Relaxed structures from a DFT study of Ca on Si's site in Si3N4 (P63/m)

They can include metastable forms and reference structures, such as a clean host or a free molecule. Learned potentials proposed many of the starting structures, and made any amorphous part.

A periodic cell (CaN48Si35, charge -2), relaxed in r2SCAN with forces of up to 0.22 eV/Å left:
84
Lattice="3.8028 -6.5866 5.8122 -7.6055 0 5.8122 -3.8028 -6.5866 -5.8122" pbc="T T T"
N -2.796 -8.737 -2.178
N -2.395 -4.575 -2.183
N -6.311 -6.473 -2.115
Si -4.036 -3.965 -2.091
N -1.275 -11.041 -1.127
N -8.98 -6.819 -0.753
Si -3.562 -9.305 -0.723
N -5.153 -8.575 -0.712
N -1.49 -6.745 -0.741
Si -6.191 -5.451 -0.719
Si -1.581 -5.03 -0.731
N -1.372 -1.952 -0.743
N -4.761 -4.484 -0.609
Ca -0.39 -10.516 0.73
N -7.587 -8.773 0.698
N -2.73 -8.807 0.729
Si -5.994 -8.11 0.733
Si -8.966 -7.719 0.727
Si -1.381 -7.657 0.736
N -6.191 -6.393 0.75
N -2.37 -4.558 0.747
N -3.787 -2.193 0.736
Si -2.199 -1.495 0.72
N 0.057 -8.421 0.752
Si -3.971 -3.916 0.773
N -3.875 -11.003 2.152
Si -3.574 -9.303 2.18
N -5.162 -8.564 2.182
N -8.967 -6.814 2.207
N -1.513 -6.75 2.212
Si -6.194 -5.445 2.194
Si -9.138 -5.077 2.177
Si -1.566 -5.039 2.198
N -7.539 -4.39 2.242
N -4.785 -4.44 2.191
N 0.027 -4.374 2.192
Si -7.379 -2.681 2.183
Si 0.226 -2.656 2.181
N -1.365 -1.962 2.177
Si -2.513 -12.065 2.262
N -1.263 -11.07 2.581
N 1.275 -6.458 3.549
N -6.238 -11.219 3.629
Si -7.838 -10.51 3.557
N -7.593 -8.788 3.639
N -2.798 -8.75 3.629
Si 1.56 -8.151 3.594
Si -6 -8.119 3.648
Si -1.386 -7.756 3.621
N -6.171 -6.388 3.647
N -2.418 -4.592 3.642
Si -4 -3.914 3.616
N -6.569 -2.171 3.632
N -3.793 -2.223 3.596
Si -5.159 -1.168 3.623
N -0.025 -8.827 3.663
Si -8.979 -7.745 3.655
Si -2.206 -1.561 3.651
N -3.738 -10.98 5.023
Si 1.297 -5.477 4.993
N -4.82 -4.361 5.037
Si -5.338 -11.671 5.082
Si -3.581 -9.271 5.078
N -5.143 -8.541 5.089
N -1.426 -6.81 5.084
Si -6.192 -5.401 5.076
Si -1.623 -5.088 5.09
N -7.585 -4.373 5.099
N -0.064 -4.416 5.092
Si -7.387 -2.652 5.082
N -5.992 -11.284 6.536
N -2.765 -8.787 6.537
Si -5.973 -8.018 6.536
Si -1.377 -7.759 6.531
N 1.407 -6.359 6.532
N -6.027 -6.285 6.517
N -2.469 -4.652 6.521
Si -4.013 -3.894 6.483
N -6.582 -2.145 6.537
N -4.809 -4.366 7.898
N -5.138 -8.541 7.985
N -1.418 -6.809 7.978
Si -6.182 -5.406 7.983
Si -1.642 -5.085 7.983

A periodic cell (CaN48Si35, atomic moments summing to 1.4 μB), relaxed in r2SCAN with forces of up to 0.27 eV/Å left:
84
Lattice="3.8028 -6.5866 5.8122 -7.6055 0 5.8122 -3.8028 -6.5866 -5.8122" pbc="T T T"
N -2.805 -8.732 -2.182
N -6.244 -6.368 -2.186
N -2.361 -4.561 -2.19
N -1.068 -11.159 -0.805
Si -3.603 -9.243 -0.727
N -5.183 -8.518 -0.738
N -9.031 -6.755 -0.725
N -1.442 -6.76 -0.73
Si -6.179 -5.394 -0.735
Si -1.572 -5.039 -0.73
N -4.752 -4.432 -0.729
N -1.358 -1.879 -0.731
Ca -0.054 -12.71 0.63
N -7.583 -8.764 0.738
N -2.821 -8.721 0.72
Si -6.001 -8.07 0.724
Si -8.923 -7.712 0.73
Si -1.408 -7.721 0.72
N -6.195 -6.35 0.72
N -2.388 -4.551 0.725
Si -3.994 -3.918 0.721
N -3.839 -2.196 0.701
Si -2.277 -1.529 0.709
N -0.008 -8.706 0.828
N -3.859 -10.925 2.15
Si -9.113 -4.99 2.148
N -1.359 -1.892 2.15
Si -2.56 -12.009 2.167
Si -5.441 -11.62 2.185
Si -3.616 -9.214 2.17
N -5.202 -8.522 2.187
N -9.031 -6.767 2.189
N -1.444 -6.761 2.171
Si -6.186 -5.411 2.186
Si 1.403 -5.402 2.166
Si -1.579 -5.039 2.175
N -4.782 -4.407 2.173
N 0.009 -4.359 2.164
N -7.52 -4.347 2.227
Si 0.217 -2.656 2.176
Si -7.379 -2.637 2.179
N -1.032 -11.246 2.323
Si -0.162 -10.516 3.607
N -0.015 -8.79 3.565
N -2.789 -8.728 3.612
Si 1.576 -8.083 3.595
Si -9.003 -7.721 3.646
Si -1.387 -7.717 3.611
N -6.188 -6.362 3.635
N 1.273 -6.395 3.578
N -2.425 -4.577 3.622
Si -4.006 -3.879 3.625
N -3.801 -2.162 3.61
N -6.582 -2.128 3.635
Si -2.212 -1.501 3.626
Si -5.181 -1.115 3.63
N -6.207 -11.16 3.65
Si -7.837 -10.523 3.726
N -7.627 -8.77 3.736
Si -6.033 -8.092 3.652
N -3.718 -10.928 5.027
Si 1.303 -5.398 5.018
Si -5.316 -11.561 5.108
Si -3.582 -9.219 5.073
N -5.174 -8.538 5.083
N -1.422 -6.776 5.071
Si -6.199 -5.402 5.083
Si -1.625 -5.051 5.081
N -7.586 -4.361 5.102
N -0.059 -4.358 5.077
N -4.823 -4.348 5.073
Si -7.388 -2.654 5.073
N -6.045 -11.158 6.54
N -2.789 -8.724 6.532
Si -6.009 -8.086 6.538
Si -1.398 -7.711 6.528
N 1.314 -6.381 6.517
N -6.117 -6.334 6.524
N -2.457 -4.617 6.532
Si -4.021 -3.896 6.55
N -6.603 -2.077 6.531
N -5.152 -8.516 7.993
N -1.402 -6.759 7.984
N -4.814 -4.363 8.002

A periodic cell (CaN48Si35, charge +2), relaxed in r2SCAN with forces of up to 0.72 eV/Å left:
84
Lattice="3.8028 -6.5866 5.8122 -7.6055 0 5.8122 -3.8028 -6.5866 -5.8122" pbc="T T T"
N -2.843 -8.732 -2.17
Si -1.438 -7.737 -2.175
N -6.275 -6.44 -2.173
N -2.382 -4.517 -2.178
N -1.122 -11.026 -0.827
Si -3.692 -9.277 -0.76
N -1.53 -6.743 -0.754
Si -1.547 -5.004 -0.783
N -5.257 -8.589 -0.732
N -9.038 -6.794 -0.714
Si -6.209 -5.489 -0.744
N -4.807 -4.459 -0.711
N -1.383 -2.015 -0.721
N -2.992 -8.55 0.726
Si -6.066 -8.137 0.73
Si -9.012 -7.733 0.741
Si -2.329 -6.947 0.73
N -6.188 -6.409 0.735
N -2.504 -4.926 0.746
Si -4.056 -3.965 0.739
N -3.765 -2.273 0.691
Si -2.205 -1.521 0.725
Ca -0.812 -9.499 0.772
N -7.653 -8.795 0.761
N -3.819 -10.987 2.147
Si -2.412 -12.048 2.187
Si -3.683 -9.284 2.21
N -5.253 -8.583 2.206
N -1.513 -6.76 2.203
N -9.06 -6.742 2.176
Si -6.199 -5.479 2.192
Si 1.384 -5.455 2.22
Si -9.122 -5.012 2.244
N -4.802 -4.47 2.202
N -7.536 -4.398 2.225
N 0.013 -4.392 2.179
Si -7.265 -2.702 2.228
Si 0.196 -2.666 2.184
N -1.414 -2.037 2.176
N -1.057 -11.099 2.284
Si -1.553 -5.021 2.289
N 0.013 -8.814 3.444
N -6.231 -11.196 3.595
Si -0.241 -10.559 3.6
N -2.745 -8.795 3.588
Si -6.055 -8.118 3.648
Si 1.606 -8.115 3.639
Si -1.36 -7.76 3.609
N 1.305 -6.426 3.633
N -3.83 -2.232 3.629
Si -2.257 -1.554 3.622
Si -5.167 -1.163 3.64
Si -7.863 -10.551 3.673
N -6.23 -6.405 3.657
N -2.437 -4.6 3.676
Si -4.035 -3.934 3.661
N -6.52 -2.221 3.688
N -7.65 -8.774 3.763
Si -5.362 -11.689 4.972
N -4.98 -8.458 5.039
N -3.778 -11.005 5.056
Si -3.446 -9.325 5.059
N -1.401 -6.831 5.075
Si -6.226 -5.464 5.105
Si 1.375 -5.44 5.086
Si -1.608 -5.095 5.116
N -4.833 -4.459 5.102
N -7.583 -4.394 5.139
N -0.035 -4.396 5.115
Si -7.378 -2.665 5.11
N -6.307 -9.738 6.066
N -5.987 -10.94 6.495
N -2.707 -8.828 6.544
Si -1.322 -7.77 6.534
N 1.345 -6.416 6.538
N -2.461 -4.646 6.538
Si -4.037 -3.936 6.55
Si -5.603 -8.05 6.587
N -6.231 -6.472 6.56
N -6.606 -2.158 6.562
N -1.408 -6.822 7.985
Si -1.606 -5.091 7.964
N -4.83 -4.44 7.978
N -4.983 -8.467 8.085

A periodic cell (CaN48Si35, charge -1, atomic moments summing to 0.7 μB), relaxed in r2SCAN with forces of up to 0.24 eV/Å left:
84
Lattice="3.8028 -6.5866 5.8122 -7.6055 0 5.8122 -3.8028 -6.5866 -5.8122" pbc="T T T"
N -2.806 -8.731 -2.188
N -2.356 -4.532 -2.197
N -6.335 -6.407 -2.147
N -1.073 -11.129 -0.839
N -1.47 -6.745 -0.752
Si -3.605 -9.248 -0.734
N -5.189 -8.534 -0.736
N -9.054 -6.746 -0.718
Si -6.183 -5.42 -0.737
Si -1.586 -5.024 -0.745
N -4.754 -4.457 -0.719
N -1.361 -1.895 -0.721
Ca -0.079 -12.601 0.708
N -7.596 -8.767 0.722
N -2.819 -8.724 0.709
Si -6.005 -8.083 0.725
Si -8.94 -7.71 0.727
Si -1.43 -7.707 0.698
N -6.204 -6.364 0.732
N -2.388 -4.555 0.724
Si -3.996 -3.921 0.713
N -3.834 -2.198 0.725
Si -2.274 -1.514 0.718
N 0.017 -8.571 0.791
Si -2.48 -11.987 2.222
Si -5.42 -11.621 2.185
N -3.844 -10.943 2.156
Si -3.595 -9.242 2.167
N -5.187 -8.535 2.178
N -1.435 -6.768 2.166
N -9.048 -6.748 2.173
Si -6.185 -5.421 2.185
Si 1.4 -5.415 2.179
Si -9.111 -4.961 2.152
Si -1.58 -5.046 2.171
N -4.778 -4.425 2.172
N 0.01 -4.366 2.168
N -7.509 -4.346 2.232
Si 0.206 -2.657 2.18
Si -7.368 -2.637 2.184
N -1.371 -1.904 2.165
N -1.044 -11.182 2.3
N -6.202 -11.147 3.642
Si -0.207 -10.543 3.564
N -0.011 -8.803 3.631
N -2.782 -8.724 3.607
Si -6.027 -8.103 3.638
Si 1.563 -8.104 3.61
Si -9.004 -7.713 3.63
Si -1.363 -7.736 3.613
N -6.196 -6.372 3.636
N 1.279 -6.403 3.591
N -2.424 -4.591 3.621
Si -4.01 -3.899 3.623
N -3.818 -2.189 3.621
N -6.577 -2.136 3.645
Si -2.237 -1.501 3.636
Si -5.178 -1.114 3.635
Si -7.837 -10.516 3.697
N -7.628 -8.765 3.672
N -3.709 -10.93 5.032
Si 1.318 -5.399 5.033
Si -5.31 -11.548 5.1
Si -3.563 -9.225 5.066
N -5.15 -8.534 5.066
N -1.42 -6.778 5.073
Si -6.212 -5.416 5.085
Si -1.617 -5.056 5.081
N -7.587 -4.364 5.106
N -4.82 -4.38 5.073
N -0.053 -4.362 5.073
Si -7.393 -2.653 5.08
N -6.013 -11.085 6.532
N -2.78 -8.73 6.533
Si -5.97 -8.108 6.529
Si -1.39 -7.713 6.533
N -6.139 -6.353 6.533
N 1.322 -6.374 6.531
N -2.448 -4.612 6.53
Si -4.019 -3.902 6.54
N -6.606 -2.09 6.539
N -5.137 -8.514 8.003
N -1.426 -6.765 7.987
N -4.814 -4.382 7.981

A periodic cell (CaN48Si35, charge +1, atomic moments summing to 2.1 μB), relaxed in r2SCAN with forces of up to 0.22 eV/Å left:
84
Lattice="3.8028 -6.5866 5.8122 -7.6055 0 5.8122 -3.8028 -6.5866 -5.8122" pbc="T T T"
Ca -3.846 -6.141 -5.119
N -2.803 -8.736 -2.179
N -6.264 -6.38 -2.173
N -2.365 -4.553 -2.19
N -1.067 -11.176 -0.825
Si -3.616 -9.242 -0.731
N -5.187 -8.522 -0.733
N -1.455 -6.751 -0.729
N -9.04 -6.746 -0.715
Si -6.18 -5.402 -0.733
Si -1.579 -5.02 -0.731
N -4.756 -4.429 -0.732
N -1.361 -1.891 -0.729
N -7.588 -8.767 0.748
N -2.821 -8.737 0.723
N 0.017 -8.609 0.71
Si -6.005 -8.072 0.728
Si -8.924 -7.712 0.731
Si -1.483 -7.68 0.719
N -6.195 -6.354 0.723
N -2.394 -4.553 0.725
Si -4 -3.917 0.719
N -3.838 -2.196 0.688
Si -2.279 -1.534 0.712
Si -2.547 -12.004 2.191
Si -5.439 -11.629 2.181
N -3.861 -10.935 2.154
Si -3.62 -9.233 2.18
N -5.2 -8.528 2.188
N -9.044 -6.758 2.185
N -1.444 -6.754 2.169
Si -6.184 -5.416 2.183
Si 1.397 -5.395 2.18
Si -9.114 -4.976 2.153
Si -1.587 -5.026 2.177
N -7.52 -4.353 2.228
N -4.785 -4.409 2.174
N 0.008 -4.362 2.17
Si 0.215 -2.657 2.178
Si -7.353 -2.65 2.183
N -1.359 -1.892 2.154
N -1.048 -11.221 2.304
N -0.01 -8.791 3.509
N -6.21 -11.16 3.647
Si -0.182 -10.528 3.588
N -2.778 -8.736 3.609
Si -6.018 -8.086 3.65
Si 1.586 -8.095 3.598
Si -9.012 -7.713 3.644
Si -1.387 -7.722 3.606
N -6.196 -6.365 3.636
N 1.31 -6.39 3.6
N -2.428 -4.579 3.624
Si -4.012 -3.884 3.626
N -3.808 -2.168 3.618
N -6.578 -2.132 3.642
Si -2.221 -1.504 3.631
Si -5.182 -1.112 3.635
Si -7.823 -10.513 3.697
N -7.626 -8.765 3.748
N -3.722 -10.937 5.035
Si 1.274 -5.411 5.046
Si -5.322 -11.553 5.112
Si -3.555 -9.236 5.07
N -5.139 -8.529 5.071
N -1.406 -6.779 5.064
Si -6.211 -5.403 5.077
Si -1.631 -5.055 5.081
N -7.589 -4.362 5.107
N -4.826 -4.367 5.077
N -0.061 -4.357 5.083
Si -7.384 -2.655 5.078
N -6.059 -11.122 6.544
N -2.779 -8.729 6.532
Si -5.911 -8.078 6.531
Si -1.394 -7.71 6.528
N -6.142 -6.352 6.534
N 1.323 -6.383 6.526
N -2.459 -4.62 6.531
Si -4.02 -3.898 6.542
N -6.603 -2.08 6.537
N -5.132 -8.521 7.995
N -1.408 -6.765 7.986
N -4.812 -4.372 7.996

A periodic cell (CaN48Si35, charge +3, atomic moments summing to 0.7 μB), relaxed in r2SCAN with forces of up to 0.17 eV/Å left:
84
Lattice="3.8028 -6.5866 5.8122 -7.6055 0 5.8122 -3.8028 -6.5866 -5.8122" pbc="T T T"
N -2.818 -8.772 -2.158
Si -1.445 -7.726 -2.172
N -6.259 -6.428 -2.182
N -2.387 -4.51 -2.18
N -1.186 -10.945 -0.836
N -1.55 -6.739 -0.755
Si -1.551 -4.997 -0.782
Si -3.704 -9.256 -0.749
N -5.263 -8.583 -0.733
N -9.034 -6.804 -0.714
Si -6.2 -5.487 -0.744
N -4.805 -4.45 -0.718
N -1.378 -2.019 -0.724
N -3.009 -8.538 0.729
Si -6.071 -8.132 0.732
Si -9.014 -7.736 0.743
Si -2.358 -6.924 0.731
N -6.183 -6.406 0.734
N -2.511 -4.925 0.747
Si -4.056 -3.954 0.736
N -3.757 -2.261 0.689
Si -2.19 -1.528 0.724
N -7.654 -8.792 0.768
Ca -0.792 -9.362 0.858
Si -2.405 -12.026 2.187
N -3.83 -10.985 2.152
Si -3.692 -9.278 2.213
N -5.264 -8.59 2.211
N -1.517 -6.763 2.199
N -9.071 -6.745 2.179
Si -6.196 -5.473 2.189
Si 1.384 -5.46 2.209
Si -9.124 -5.015 2.247
N -4.802 -4.462 2.197
N -7.54 -4.401 2.219
N 0.015 -4.401 2.185
Si -7.265 -2.707 2.226
Si 0.202 -2.677 2.183
N -1.4 -2.032 2.179
N -1.058 -11.06 2.257
Si -1.554 -5.023 2.284
N 0.009 -8.803 3.433
N -6.254 -11.222 3.613
Si -0.242 -10.55 3.594
Si -7.83 -10.504 3.623
N -2.756 -8.789 3.592
Si 1.61 -8.128 3.638
Si -1.372 -7.756 3.611
N 1.333 -6.424 3.636
N -3.825 -2.229 3.624
Si -2.257 -1.546 3.617
Si -5.165 -1.169 3.639
Si -6.046 -8.103 3.652
N -6.229 -6.399 3.656
N -2.436 -4.598 3.672
Si -4.035 -3.929 3.655
N -6.52 -2.221 3.684
N -7.65 -8.762 3.778
Si -5.341 -11.705 4.977
N -4.993 -8.468 5.042
N -3.776 -11.005 5.053
Si -3.454 -9.322 5.064
N -1.379 -6.824 5.075
Si -6.227 -5.457 5.101
Si 1.299 -5.469 5.084
Si -1.624 -5.094 5.113
N -4.832 -4.454 5.099
N -7.585 -4.394 5.14
N -0.04 -4.381 5.121
Si -7.372 -2.668 5.108
N -6.351 -9.785 6.062
N -5.993 -10.953 6.487
N -2.707 -8.822 6.543
Si -1.322 -7.77 6.537
N 1.39 -6.403 6.527
N -2.465 -4.646 6.54
Si -4.039 -3.926 6.539
Si -5.597 -8.048 6.581
N -6.228 -6.47 6.557
N -6.602 -2.167 6.564
N -1.4 -6.822 7.987
Si -1.611 -5.101 7.963
N -4.833 -4.429 7.982
N -4.992 -8.482 8.079

A periodic cell (CaN96Si71, charge -2), relaxed in r2SCAN:
168
Lattice="0 13.1731 0 11.4083 6.5866 0 -3.8028 6.5866 -11.6244" pbc="T T T"
N -2.224 8.476 -10.902
N 1.025 10.972 -10.902
N 3.806 10.993 -10.896
Si 5.395 11.698 -10.901
Si -2.175 11.757 -10.903
Si 2.408 12.008 -10.904
N 5.201 13.419 -10.903
N -2.219 13.5 -10.91
N 1.3 15.109 -10.909
Si -0.24 15.882 -10.917
Ca 7.195 15.851 -10.901
N 4.863 17.543 -10.899
N -2.792 17.625 -10.901
N 0.004 17.585 -10.906
N 7.66 17.936 -10.887
Si 1.6 18.245 -10.896
Si -1.373 18.641 -10.901
Si 6.217 18.691 -10.894
N 1.414 19.969 -10.891
N 5.202 21.782 -10.89
Si 3.608 22.448 -10.885
N 2.361 12.955 -9.453
Si -2.401 14.374 -9.455
Si 2.152 14.678 -9.465
N 3.715 15.353 -9.463
N -1.37 6.366 -9.416
Si -1.561 8.1 -9.448
N 0.042 8.786 -9.38
Si 0.208 10.495 -9.441
N -1.346 11.241 -9.449
N 6.223 11.227 -9.439
Si 5.088 14.3 -9.361
N -1.035 15.429 -9.445
Si 4.026 17.051 -9.446
N 2.438 17.791 -9.449
N 6.091 19.604 -9.414
Si 1.395 20.915 -9.435
Si 6.011 21.315 -9.428
N 2.811 21.914 -9.443
N 7.607 21.982 -9.443
Si 7.813 23.703 -9.445
N 6.331 15.307 -9.043
Si -1.37 5.432 -7.979
N -2.423 8.563 -7.977
Si 3.586 9.243 -7.985
N 3.776 10.946 -7.997
N 1.02 10.995 -7.986
N 8.622 11.012 -7.984
Si 5.361 11.621 -7.976
Si -2.23 11.65 -8.019
Si 2.417 12.011 -7.996
N -2.406 13.388 -8.023
N 1.352 15.13 -8.001
Si -0.208 15.871 -8.008
N 0.018 17.574 -7.975
N 4.789 17.608 -7.985
N 7.587 17.559 -7.962
Si 1.61 18.242 -7.992
Si 6.204 18.606 -7.998
N 1.43 19.962 -7.983
N 5.188 21.77 -7.97
N 5.064 13.3 -7.927
Si 7.36 15.819 -7.894
N -1.384 11.207 -6.555
Si 2.222 14.689 -6.562
N -1.026 15.352 -6.585
N 3.81 15.366 -6.554
Si 8.985 20.911 -6.564
N -1.405 6.382 -6.524
Si 1.373 7.736 -6.533
Si -1.598 8.109 -6.533
N 2.783 8.743 -6.535
N -0.001 8.78 -6.518
Si 0.199 10.498 -6.546
Si 7.812 10.5 -6.537
N 6.223 11.19 -6.53
N 2.373 12.963 -6.548
Si 5.191 14.317 -6.527
Si 4.013 17.081 -6.54
N 2.427 17.782 -6.531
N 6.185 19.554 -6.535
Si 6.017 21.279 -6.532
N 7.607 21.956 -6.54
N 6.605 15.307 -6.413
Si -0.199 15.838 -5.152
N -0.003 4.386 -5.102
Si 1.588 5.059 -5.082
Si -1.382 5.43 -5.077
N 1.406 6.785 -5.081
N 5.177 8.557 -5.083
Si 3.591 9.257 -5.094
N 1.01 10.998 -5.093
N 3.792 10.972 -5.102
N 8.617 11.005 -5.087
Si 5.384 11.65 -5.081
Si 2.413 12.018 -5.1
N 5.193 13.367 -5.064
N 1.393 15.152 -5.119
N 8.999 15.152 -5.062
N 4.814 17.583 -5.085
N 7.6 17.557 -5.058
Si 9.188 18.239 -5.102
Si 6.218 18.599 -5.087
N 8.998 19.958 -5.122
Si 7.407 15.835 -5.018
N -1.005 15.311 -3.761
N 2.392 12.968 -3.654
N 3.803 15.366 -3.654
Si 8.989 20.905 -3.656
N 2.421 4.619 -3.627
N 6.175 6.376 -3.639
Si 1.382 7.738 -3.631
Si 6.015 8.1 -3.633
N 0.009 8.782 -3.625
N 2.776 8.767 -3.648
N 7.605 8.781 -3.64
Si 0.207 10.5 -3.639
Si 7.811 10.498 -3.634
N 6.223 11.19 -3.636
N 9.997 12.968 -3.627
Si 5.179 14.321 -3.621
Si 2.206 14.697 -3.647
Si 9.828 14.693 -3.622
N 6.59 15.325 -3.586
Si 4.005 17.084 -3.633
N 10.029 17.781 -3.649
Si -0.245 2.646 -2.28
N 8.865 19.888 -2.256
N -0.017 4.385 -2.203
Si 1.575 5.063 -2.164
Si 6.221 5.425 -2.187
N 1.407 6.802 -2.173
N 5.148 8.54 -2.196
Si 3.59 9.285 -2.209
N 1.017 11.011 -2.194
N 3.817 10.988 -2.218
N 8.59 11.022 -2.189
Si 5.41 11.655 -2.176
Si 2.43 12.02 -2.199
Si 10.008 12.017 -2.167
N 5.229 13.374 -2.17
N 1.378 15.148 -2.202
N 8.997 15.185 -2.183
Si 7.393 15.829 -2.151
N 7.581 17.534 -2.167
N 4.822 17.584 -2.192
Si 9.166 18.209 -2.203
N 10.13 8.723 -1.134
Si 8.888 7.714 -0.821
N 2.768 8.843 -0.766
N 2.433 12.953 -0.762
N 9.9 13.016 -0.751
N 3.846 15.373 -0.792
Si 4.012 3.909 -0.737
N 2.455 4.653 -0.732
N 6.164 6.369 -0.731
Si 1.403 7.788 -0.738
Si 5.95 8.091 -0.729
N 0.004 8.809 -0.728
N 7.513 8.766 -0.726
Si 0.208 10.53 -0.732
Si 7.827 10.464 -0.727
N 6.239 11.203 -0.72
Si 5.198 14.329 -0.721
Si 2.243 14.688 -0.731
Si 9.817 14.728 -0.727
N 6.615 15.326 -0.699
N 10.027 17.816 -0.738

A periodic cell (CaN48Si35, charge -2), relaxed in HSE06:
84
Lattice="3.8028 -6.5866 5.8122 -7.6055 0 5.8122 -3.8028 -6.5866 -5.8122" pbc="T T T"
N -2.797 -8.735 -2.179
N -2.398 -4.576 -2.186
N -6.308 -6.473 -2.117
Si -4.04 -3.965 -2.095
N -1.267 -11.042 -1.112
N -8.979 -6.818 -0.753
Si -3.56 -9.305 -0.724
N -5.151 -8.575 -0.712
N -1.489 -6.747 -0.74
Si -6.19 -5.449 -0.721
Si -1.583 -5.031 -0.735
N -1.372 -1.953 -0.743
N -4.762 -4.48 -0.611
Ca -0.385 -10.51 0.73
N -7.586 -8.772 0.7
N -2.732 -8.808 0.729
Si -5.993 -8.111 0.733
Si -8.965 -7.719 0.726
Si -1.377 -7.66 0.735
N -6.19 -6.392 0.747
N -2.371 -4.56 0.746
N -3.787 -2.193 0.736
Si -2.198 -1.496 0.72
N 0.057 -8.432 0.753
Si -3.972 -3.915 0.772
Si -5.445 -11.668 2.174
N -3.875 -11.002 2.154
Si -3.572 -9.302 2.181
N -5.16 -8.562 2.183
N -8.967 -6.814 2.207
N -1.512 -6.751 2.209
Si -6.195 -5.445 2.193
Si -9.141 -5.077 2.172
Si -1.566 -5.039 2.198
N -7.541 -4.392 2.241
N -4.785 -4.44 2.191
N 0.028 -4.375 2.192
Si -7.379 -2.683 2.184
Si 0.227 -2.657 2.18
N -1.365 -1.963 2.178
Si -2.512 -12.064 2.261
N -1.258 -11.068 2.566
N -6.239 -11.219 3.631
Si -7.84 -10.51 3.561
N -7.594 -8.787 3.642
N -2.8 -8.745 3.631
Si 1.558 -8.155 3.594
Si -6.001 -8.12 3.648
Si -1.385 -7.753 3.62
N 1.276 -6.46 3.551
N -6.172 -6.388 3.647
N -2.417 -4.592 3.641
Si -4 -3.915 3.616
N -6.569 -2.169 3.632
N -3.793 -2.223 3.597
Si -5.157 -1.166 3.623
N -0.027 -8.827 3.66
Si -8.978 -7.745 3.654
Si -2.206 -1.562 3.651
N -3.739 -10.981 5.022
Si 1.299 -5.477 4.994
N -4.821 -4.362 5.037
Si -5.34 -11.67 5.084
Si -3.581 -9.272 5.078
N -5.145 -8.543 5.089
N -1.425 -6.809 5.084
Si -6.195 -5.402 5.077
Si -1.623 -5.085 5.09
N -7.587 -4.373 5.098
N -0.062 -4.416 5.092
Si -7.387 -2.653 5.081
N -6.006 -11.289 6.534
N -2.766 -8.786 6.538
Si -5.975 -8.018 6.537
Si -1.376 -7.757 6.531
N 1.409 -6.36 6.533
N -6.027 -6.283 6.52
N -2.467 -4.648 6.523
Si -4.014 -3.893 6.484
N -6.582 -2.144 6.536
N -4.808 -4.366 7.9
N -5.14 -8.544 7.985
N -1.416 -6.807 7.978
Si -6.182 -5.406 7.986

A periodic cell (CaN48Si35, charge +2), relaxed in HSE06 with forces of up to 0.61 eV/Å left:
84
Lattice="3.8028 -6.5866 5.8122 -7.6055 0 5.8122 -3.8028 -6.5866 -5.8122" pbc="T T T"
N -2.84 -8.73 -2.171
Si -1.434 -7.735 -2.177
N -6.276 -6.441 -2.171
N -2.387 -4.51 -2.183
N -1.132 -11.019 -0.83
Si -3.684 -9.273 -0.757
N -1.536 -6.737 -0.762
Si -1.552 -5 -0.784
N -5.25 -8.585 -0.728
N -9.036 -6.797 -0.717
Si -6.21 -5.49 -0.74
N -4.811 -4.455 -0.714
N -1.383 -2.018 -0.721
N -2.986 -8.542 0.729
Si -6.062 -8.139 0.733
Si -9.007 -7.732 0.739
Si -2.316 -6.946 0.729
N -6.187 -6.411 0.738
N -2.511 -4.946 0.746
Si -4.057 -3.969 0.738
N -3.763 -2.276 0.688
Si -2.203 -1.522 0.726
Ca -0.819 -9.524 0.756
N -7.651 -8.794 0.764
N -3.823 -10.982 2.148
Si -2.419 -12.046 2.189
Si -3.678 -9.279 2.212
N -5.249 -8.579 2.212
N -1.511 -6.755 2.206
N -9.058 -6.74 2.174
Si -6.197 -5.484 2.196
Si 1.382 -5.456 2.22
Si -9.116 -5.01 2.247
N -4.804 -4.467 2.203
N -7.532 -4.401 2.225
N 0.013 -4.39 2.177
Si -7.26 -2.706 2.228
Si 0.2 -2.665 2.184
N -1.411 -2.041 2.176
N -1.071 -11.085 2.28
Si -1.555 -5.018 2.287
N 0.011 -8.812 3.436
N -6.234 -11.199 3.594
Si -0.25 -10.551 3.597
N -2.747 -8.791 3.594
Si 1.604 -8.123 3.639
Si -1.361 -7.757 3.609
N 1.306 -6.431 3.633
N -3.826 -2.231 3.628
Si -2.251 -1.557 3.624
Si -5.161 -1.162 3.637
Si -7.866 -10.547 3.67
Si -6.056 -8.124 3.656
N -6.23 -6.409 3.662
N -2.438 -4.597 3.676
Si -4.036 -3.932 3.662
N -6.515 -2.222 3.687
N -7.652 -8.775 3.764
Si -5.356 -11.694 4.964
N -3.778 -11.007 5.061
Si -3.453 -9.325 5.062
N -4.999 -8.484 5.054
N -1.396 -6.831 5.075
Si -6.228 -5.464 5.106
Si 1.368 -5.443 5.085
Si -1.607 -5.094 5.114
N -4.835 -4.457 5.103
N -7.585 -4.391 5.139
N -0.035 -4.392 5.114
Si -7.375 -2.664 5.109
N -6.321 -9.755 6.078
N -5.98 -10.926 6.485
N -2.707 -8.826 6.544
Si -1.318 -7.77 6.534
N 1.343 -6.417 6.538
N -2.46 -4.643 6.536
Si -4.037 -3.934 6.55
Si -5.6 -8.042 6.591
N -6.229 -6.469 6.561
N -6.603 -2.156 6.561
N -1.405 -6.82 7.984
Si -1.606 -5.089 7.961
N -4.832 -4.441 7.978
N -4.983 -8.476 8.085
